DFT results

## Ti7NbC4 in R3m
MACE-MPA-0 (machine-learned potential) results
remark: without LO-TO splitting
highest optical phonon frequency at Γ: 667 cm⁻¹

## Ca2InIO6 in R3
LC-ωPBE results
remark: without LO-TO splitting
highest optical phonon frequency at Γ: 775 cm⁻¹

## MgYIr2Ge2 in P-3m1
HSE06 results
remark: without LO-TO splitting
highest optical phonon frequency at Γ: 352 cm⁻¹

## Pb3CdS2Se2 in R3m
HSE06 results
remark: without LO-TO splitting
highest optical phonon frequency at Γ: 235 cm⁻¹

## MoP in P-6m2, -1.5% biaxial strain in the (11-20) plane
LDA results
remark: without LO-TO splitting
highest optical phonon frequency at Γ: 436 cm⁻¹
measured: unstrained MoP (P-6m2): highest zone-centre phonon 409 cm⁻¹ (single crystal, Raman at room temperature)

## LiGeTaO5 in C2/c
r²SCAN results
remark: without LO-TO splitting
highest optical phonon frequency at Γ: 931 cm⁻¹

## Na2TiTeO6 in R3, -0.8% biaxial strain parallel to (0001)
r²SCAN results
remark: without LO-TO splitting
highest optical phonon frequency at Γ: 709 cm⁻¹

## Hg4SeTe3 in Pm, constrained to the Cd4SeTe3 lattice
r²SCAN results
remark: without LO-TO splitting
highest optical phonon frequency at Γ: 162 cm⁻¹